Simulation summary

TASK predicts that BaGdFe$_{4}$O$_{7}$ [I-4] has a magnetization M of 1.85 μ_B/atom. SCAN+rVV10 gives IrF4 [Fdd2] (at 5 GPa) a magnetization M of 0.20 μ_B/atom. r2SCAN meta-GGA predicts that FeMnPtAu$_{5}$ [Pmm2] has a magnetization M of 0.97 μ_B/atom. GGA-PBEsol predicts that CaReF$_{6}$ [R-3] has a magnetization M of 0.38 μ_B/atom. BEEF-vdW predicts that HfMn2Ga5 [I4/mmm] (spins alternating (100) planes) has a magnetization M of 0.00 μ_B/atom. BLYP predicts that Ir$_{5}$Co [C2/m] (spins parallel) has a magnetization M of 0.27 μ_B/atom. GGA-PBEsol predicts that Heusler TiCo$_{2}$Al [Fm-3m] (+2% uniaxial strain along [001]) has a magnetization M of 0.23 μ_B/atom. Measurements on unstrained TiCo2Al (Fm-3m) find a net moment of 0.185 μB/atom. HSE06 hybrid DFT gives Co$_{2}$Ag$_{3}$Cu$_{3}$ [Amm2] (+4.5% shear strain between [010] and [001]) a magnetization M of 0.53 μ_B/atom. HSE03 predicts that Pd2FeCo [Imm2] has a magnetization M of 1.53 μ_B/atom. GGA-PBEsol gives Ti$_{7}$FeN$_{2}$ [Fm-3m] (remark: not the ground state) a magnetization M of 0.17 μ_B/atom. GGA-PBEsol predicts that Fe$_{5}$Si [P-62m] has a magnetization M of 0.73 μ_B/atom. OFR2 predicts that CsCrSe$_{2}$ [R-3m] has a magnetization M of 0.75 μ_B/atom.